ScIn₂GaN₄ in #156, neutral In on the Ga site (In_Ga), 32-atom cell, from the pure elements by WC (remark: doubtful: it includes the strain energy of another functional's geometry) → formation energy 0.81 eV
Pb₅S₂Se₃ (110) surface in #12, 4.1 Å film by DFT-PBE → surface energy 0.35 J/m2
Ga4Al4Si3GeO20 in P1 by DFT-PBE → formation energy -2.43 eV/atom
alpha-NaVO₃ (001) surface, 5.6 Å film by DFT-PBE → surface energy 0.32 J/m2
PtNiSi₂ (010) surface in #31, 10.8 Å film by DFT-r2SCAN → density of states within about 0.2 eV of the Fermi level 0.301 states/eV per atom
SnBiSbTe4, neutral Te vacancy (next to 3 Bi and 3 Sn) in a sheet, 28-atom cell, from the pure elements by MACE-MPA-0 (machine-learned potential) → formation energy 1.41 eV
Fe in #225 by DFT-PBE (remark: doubtful) → volume 10.4 Å³/atom [measured: Fe (Im-3m): volume 11.73 Å³/atom (diffraction)]
Ga₇AlAs₈ in #6, neutral vacancy on the As sublattice (V_As) (site 6 of 6), 32-atom cell, from the pure elements by DFT (LDA) (remark: doubtful: it includes the strain energy of another functional's geometry) → formation energy 3.46 eV
TiTaAgAl₃ in #38 by PET-MAD-S 1.6 (machine-learned potential) → formation energy -0.23 eV/atom
RbSO2F in P21/m, (001) surface, 6.8 Å film by DFT-PBEsol → mean distance to the nearest neighbour 1.826 Å, distance between the film's outermost nuclei 4.896 Å, shortest distance between two atoms 1.483 Å
spinel CdGa₂O₄ in #227, neutral Cd on the Ga site (Cd_Ga), 28-atom cell by r²SCAN+rVV10 → net spin moment of the cell 1 μB, largest spin moment on one atom 0.124 μB
Ga₂Al₂PAs₃ in #115, C replacing P (C_P), 1 in 4 by DFT (LDA) → calculated widest gap near the Fermi level 0.888 eV, calculated gap between filled and empty levels 0.000 eV
GeS, two-dimensional (2D) nanosheet by DFT-PBE → electron affinity 3.34 eV
Sb₂Se₂Te in #166, two-dimensional (2D) nanosheet, 2 layers by WC → calculated smallest direct gap 0.418 eV
TaVO₅ (010) surface in #11, 9.4 Å film by DFT-PBE → electron affinity 5.20 eV
hcp Rh (112̄0) surface, 5.5 Å film by DFT-PBE → mean distance to the nearest neighbour 2.606 Å, distance between the film's outermost nuclei 3.845 Å, shortest distance between two atoms 2.606 Å
SnSiGe₂O₈ in #5 by WC → calculated band gap 3.04 eV
delta3-MoN, neutral interstitial C atom (Cᵢ), 32-atom cell, Mo-rich by PET-MAD-S 1.6 (machine-learned potential) → formation energy 3.08 eV
ScAlO3 in C2/m by DFT-PBEsol → volume 11.2 Å³/atom [measured: ScAlO3 (Pnma): volume 9.30 Å³/atom (293 K, diffraction)]
MgAl₂O₄ spinel, neutral vacancy on the Mg sublattice (V_Mg), 28-atom cell by DFT-PBE → net spin moment of the cell 2 μB, largest spin moment on one atom 0.369 μB
MgZnSiO₄ in #12 by DFT-r2SCAN → electron effective mass 0.38 m_e
CdAs (001) surface in #61, 8.2 Å film by DFT-r2SCAN → electron affinity 3.80 eV
LaYO₃ (112̄0) surface in #156, 5.7 Å film by PBE0@PBE → calculated band gap 4.58 eV
B2 PdMn in Pm-3m by DFT-PBE → density of states within about 0.4 eV of the Fermi level 0.555 states/eV per atom, spin polarisation near the Fermi level -44.66 %, largest spin moment on one atom 3.843 μB [measured: PdMn (P4/mmm): ordered moment 4.4 μB (for Mn, neutron diffraction)]
BaZrO3 in Cmmm, N substituting for O (site 2 of 2), under +0.8% of biaxial strain in the (110) plane, 16.7% N by DFT-PBE → calculated widest gap near the Fermi level 1.834 eV, calculated gap between filled and empty levels 0.000 eV [measured: undoped BaZrO3 (cubic perovskite, Pm-3m): band gap 4.8 eV (powder, UV-visible spectroscopy)]
WVO₄ (100) surface in #65, 6.6 Å film by DFT-PBE → mean distance to the nearest neighbour 1.872 Å, distance between the film's outermost nuclei 6.268 Å, shortest distance between two atoms 1.762 Å
In2AlAs2Sb in P3m1, Ge substituting for Al, 1 in 4 by DFT-PBEsol → substitution energy 1.12 eV
Fe2CoNiB4 in Pm, Cu substituting for Fe (site 1 of 2), 25% Cu by DFT-PBEsol → density of states within about 0.4 eV of the Fermi level 0.451 states/eV per atom, net spin moment of the cell 0.000 μB, largest spin moment on one atom 0.000 μB
PdTeSe in P3m1, C substituting for Se, 1 in 9 by r²SCAN+rVV10 → density of states within about 0.4 eV of the Fermi level 0.427 states/eV per atom
rock-salt InN (001) surface in #225, 9.3 Å film by DFT-PBEsol → surface energy 0.93 J/m2
In₃TeSeS in #8 by HSE06@PBE → calculated smallest direct gap 0.846 eV
MoCrS₄ in #187, neutral vacancy on the S sublattice (V_S) (next to 3 Cr), 24-atom cell by rVV10 (remark: doubtful) → mean outward shift of the defect site's first shell of neighbours 0.155 Å, largest shift of a host atom 0.290 Å